Zn2HfO4 (space group Imma), B substituting for Zn (4-fold site), 1 in 8 by r²SCAN → unit-cell edge length a 5.744 Å, b 6.292 Å, lattice constant c 8.678 Å, average distance from the impurity site to the 4 nearest atoms 1.548 Å, ΔV/V (per-atom volumes) -4.404 %
orthorhombic Hf2SnGeO8 (space group Pmmm, orthorhombic), Cl_O center (next to 1 Hf and 2 Sn), site fraction 1/24 by r²SCAN → unit-cell edge length a 3.205 Å, b 6.597 Å, lattice constant c 6.941 Å, average distance from the impurity site to the 3 nearest atoms 2.412 Å, ΔV/V (per-atom volumes) 4.577 %
orthorhombic EuH2C2O6 (space group Amm2, orthorhombic), B_C center (site 1 of 3), site fraction 1/8 by GGA-PBEsol → unit-cell edge length a 4.843 Å, b 16.02 Å, lattice constant c 7.949 Å, average distance from the impurity site to the 2 nearest atoms 1.264 Å, ΔV/V (per-atom volumes) 5.852 %
CuInCr4Se8 (space group I-4m2), Cl substituting for Se (next to 3 Cr and 1 Cu), 1 in 16 by GGA-PBEsol → unit-cell edge length a 7.445 Å, lattice constant c 10.53 Å, average distance from the impurity site to the 4 nearest atoms 2.607 Å, ΔV/V (per-atom volumes) 0.773 %
tetragonal W4Mo5 (space group I4/mmm, tetragonal), Re_W center, site fraction 1/12 by r²SCAN → unit-cell edge length a 9.468 Å, lattice constant c 3.154 Å, average distance from the impurity site to the 8 nearest atoms 2.725 Å, ΔV/V (per-atom volumes) -0.248 %
RbAgO2 (space group Cmcm), Cl substituting for O, 1 in 16 by HSE → unit-cell edge length a 4.848 Å, b 12.48 Å, lattice constant c 6.006 Å, average distance from the impurity site to the 2 nearest atoms 2.446 Å, ΔV/V (per-atom volumes) 4.935 %
monoclinic KGeCl3 (space group P21/m, monoclinic) by HSE → unit-cell edge length a 5.718 Å, b 7.051 Å
CoPdNi3 (space group Cm) by GGA-PBEsol → unit-cell edge length a 4.396 Å, b 2.539 Å, lattice constant c 10.31 Å, ρ_calc 9.960 g/cm3, mean nearest-neighbour (NN) spacing 2.455 Å, average distance from Co to its 12 nearest neighbors 2.486 Å
KCNSe (space group P21/c), Rb substitutional on K, 1 in 8 by HSE → unit-cell edge length a 4.636 Å, b 7.845 Å, lattice constant c 12.14 Å, average distance from the impurity site to the 3 nearest atoms 3.067 Å, ΔV/V (per-atom volumes) 0.885 %
La4Ni3O8 (space group I4/mmm) by GGA-PBEsol → unit-cell edge length a 3.896 Å, lattice constant c 26.07 Å [measured: a = 3.971, c = 26.106 Å (diffraction)]
TaWGe (space group P31m), V substituting for Ta, 1 in 9 by r²SCAN → unit-cell edge length a 7.043 Å, lattice constant c 3.313 Å, average distance from the impurity site to the 13 nearest atoms 2.899 Å, ΔV/V (per-atom volumes) -0.737 %
trigonal Cs2CaCdI6 (space group P-3m1, trigonal) by HSE → unit-cell edge length a 8.497 Å, lattice constant c 7.421 Å, ρ_calc 4.222 g/cm3, mean nearest-neighbour (NN) spacing 3.264 Å, minimum interatomic distance 3.015 Å
La2Rh3CuAl4 (space group P-4m2), Ag substituting for Rh (4-fold site), 1 in 12 by r²SCAN → unit-cell edge length a 4.308 Å, lattice constant c 10.26 Å, average distance from the impurity site to the 4 nearest atoms 2.569 Å, ΔV/V (per-atom volumes) 0.927 %
monoclinic SrNiGe2 (space group P2/m, monoclinic) by r²SCAN → unit-cell edge length a 4.146 Å, b 4.442 Å, lattice constant c 8.872 Å
monoclinic Cu2HgSnSe2Te2 (space group C2, monoclinic), Bi_Se center, site fraction 1/8 by r²SCAN → unit-cell edge length a 13.48 Å, b 6.077 Å, lattice constant c 6.057 Å, average distance from the impurity site to the 4 nearest atoms 2.731 Å, ΔV/V (per-atom volumes) 1.611 %
monoclinic SbAsTe3 (space group C2/m, monoclinic), S_Sb center, site fraction 1/6 by r2SCAN+D3(BJ) → unit-cell edge length a 14.44 Å, b 4.154 Å, lattice constant c 10.36 Å, average distance from the impurity site to the 6 nearest atoms 3.132 Å, ΔV/V (per-atom volumes) -1.704 %
triclinic Cd2HgMgTe4 (space group P1, triclinic) by HSE → unit-cell edge length a 4.630 Å, b 8.000 Å, lattice constant c 8.002 Å, ρ_calc 5.707 g/cm3, mean nearest-neighbour (NN) spacing 2.819 Å, average distance from Mg to its 4 nearest neighbors 2.800 Å
In8PCAs6 (space group Amm2), middle pair by r²SCAN → unit-cell edge length a 8.380 Å, b 8.383 Å, lattice constant c 23.93 Å, d_min(C–C) 6.026 Å
tetragonal MgLa2SiO6 (space group I4/m, tetragonal) by r²SCAN → unit-cell edge length a 5.370 Å, lattice constant c 7.645 Å, ρ_calc 6.419 g/cm3, mean nearest-neighbour (NN) spacing 1.967 Å, average distance from La to its 12 nearest neighbors 2.697 Å
trigonal Ti2Co2NiSi4 (space group P-3m1, trigonal) by r²SCAN → unit-cell edge length a 3.809 Å, lattice constant c 9.815 Å, ρ_calc 5.179 g/cm3, mean nearest-neighbour (NN) spacing 2.324 Å, minimum interatomic distance 2.287 Å
CuBiO2 (space group Immm) by r²SCAN → unit-cell edge length a 4.001 Å, b 5.912 Å, lattice constant c 11.15 Å
roquesite (CuInS2), Ni_In center, site fraction 1/10 by r²SCAN → unit-cell edge length a 5.485 Å, lattice constant c 11.05 Å, average distance from the impurity site to the 4 nearest atoms 2.261 Å, ΔV/V (per-atom volumes) -2.064 %
Mo10Si5P (space group I422), As substituting for Si (next to 8 Mo and 2 P), 1 in 15 by r²SCAN → unit-cell edge length a 9.622 Å, lattice constant c 4.902 Å, average distance from the impurity site to the 10 nearest atoms 2.589 Å, ΔV/V (per-atom volumes) 0.437 %
L21 TiFe2Al by GGA-PBEsol → unit-cell edge length a 5.759 Å, ρ_calc 6.488 g/cm3, mean nearest-neighbour (NN) spacing 2.494 Å, minimum interatomic distance 2.494 Å [measured: a = 5.878 Å (X-ray diffraction)]